Crystal & Symmetry & System & Theory & Result & expt. \\
\hline
2H-AlN & - & +1.6% (10-10) biaxial strain, out-of-plane dimension fixed & PBE+D3(BJ) & static dielectric constant 8.8 & unstrained AlN (hexagonal, P63mc): static permittivity 8.5 \\
HfZrGe$_2$O$_8$ & I-4 & -1% [110] uniaxial strain & MACE-MPA-0 (machine-learned potential) & volume 10.7 Å³/atom & - \\
CsFeTiF$_6$ & Imma & - & DFT (r2SCAN) & magnetic moment 0.56 μB/atom & - \\
ε-FeSi & P213 & -1% biaxial strain in the (111) plane & GW (G₀W₀@PBE) & computed band gap 0.28 eV & unstrained FeSi (B20 cubic chiral, P213): band gap 0.06 eV (single crystal, electrical resistivity) \\
YGa2AlN4 & Pm & - & DFT (PBEsol) & formation energy -0.97 eV/atom & - \\
KP2BiSe6 & P21 & - & DFT (PBE) & volume 29.2 Å³/atom & volume 27.13 Å³/atom (diffraction) \\
PbHgSSe & P3m1 & - & mBJ & electron effective mass 0.21 m_e & - \\
Ge$_2$Sb$_2$STe$_4$ & Cm & - & DFT (LDA) & volume 28.6 Å³/atom & - \\